{"compound": "RbCsCuBr4", "space_group": "I-4m2", "method": "PET-OMat-S (machine-learned potential)", "remark": "without LO-TO splitting", "highest Γ-point phonon frequency [cm-1]": 217}
{"compound": "BaSrHf2O6", "space_group": "P4/mmm", "method": "GGA-PBE", "electron effective mass m* [m_e]": 0.47}
{"compound": "orthorhombic tridymite (SiO2)", "space_group": "C2221", "system": "+0.5% uniaxial strain along [100]", "method": "GGA-PBE", "a-axis length [angstrom]": 5.058, "lattice parameter b [angstrom]": 8.904, "cell length c [angstrom]": 8.391, "mass density [g/cm³]": 2.112, "mean nearest-neighbour distance [angstrom]": 1.621, "shortest Si–neighbor distance in the first coordination shell [angstrom]": 1.616, "experiment": "SiO2 (C2221): a = 5.034, b = 8.755, c = 8.212 Å (diffraction, on the paper's own axes); unstrained SiO2 (α-tridymite, C2221): density 2.26 g/cm³ (natural mineral)"}
{"compound": "PtSTe", "space_group": "P3m1", "system": "under 0.5 GPa pressure", "method": "optB88-vdW", "density of states N(E) averaged over approximately E_F ± 0.2 eV [states/eV per atom]": 0.262, "mean carrier speed at the Fermi energy [10⁵ m/s]": 4.583}
{"compound": "TiMo2SnS8", "space_group": "C2/m", "system": "+1.6% biaxial strain in (001), no Poisson relaxation", "method": "GFN1-xTB (tight binding)", "density of states N(E) averaged over approximately E_F ± 0.4 eV [states/eV per atom]": 0.698, "strain energy per atom [meV/atom]": 2.593, "mean biaxial stress (tension positive) [GPa]": 1.159}
{"compound": "Ta3Si3CGe5", "space_group": "P3m1", "method": "LDA", "heat of formation [eV/atom]": 0.41}
{"compound": "TeSe", "space_group": "P3_221", "system": "+1.6% biaxial strain in (0001), no Poisson relaxation", "method": "LDA", "calculated energy band gap [eV]": 0.19, "experiment": "unstrained Se0.5Te0.5 (alloy, P3121): optical gap 0.75 eV (approximate, nominal composition, optical absorption)"}
{"compound": "InGaSb2", "space_group": "P3m1", "system": "+2% biaxial strain in the (0001) plane, other dimensions held", "method": "CHGNet 0.3.0 (machine-learned potential)", "remark": "without LO-TO splitting", "highest Γ-point phonon frequency [cm-1]": 157}